DFT results

A neutral Zn-on-In antisite defect (4-fold site) in rhombohedral In₂ZnS₄ (R3m, rhombohedral) (28-atom cell, from the pure elements) was studied in LDA (remark: doubtful: it includes the strain energy of another functional's geometry), where its formation energy equals 0.2 eV. When In0.75Al0.25P (alloy, P63mc) is measured, the band gap is 2.05 eV (nanostructure, 300 K, cathodoluminescence). Within r²SCAN, orthorhombic ordered In₀.₇₅Al₀.₂₅P (Pmm2, orthorhombic) is found to have a calculated energy band gap of 1.4 eV. A (010) film of Ta2O5 (about 13 Å thick, with S for the outermost O) was studied in PBEsol, where its work function φ equals 4.3 eV. Within PW91, a (0001) surface slab of NiRe₃ (about 9 Å thick) is found to have a work function φ of 5.0 eV. Within PBE, the (001) surface of MnP-type NiSi (Pnma) (8.3 Å film) (remark: doubtful: it includes the strain energy of another functional's geometry) is found to have a surface energy of 1.9 J m⁻². In the lab, GaN (P63mc) shows a volume of 11.52 Å³/atom (diffraction). Within WC, wurtzite GaN is found to have an atomic volume of 12 Å³ per atom. Within HSE06, a neutral H interstitial in trigonal ordered Mg₀.₅Zn₀.₅Se (P3m1, trigonal) (36-atom cell) is found to have a calculated ε(lowest unoccupied) − ε(highest occupied) of 1.570 eV, a total magnetization of the cell of 1 μ_B and a maximum local spin moment of 0.280 μ_B. monoclinic Lu₄S₅O (C2, monoclinic) was studied in r²SCAN, where its calculated maximum bandgap in the neighbourhood of the Fermi energy equals 2.744 eV and its calculated ε(lowest unoccupied) − ε(highest occupied) equals 2.744 eV.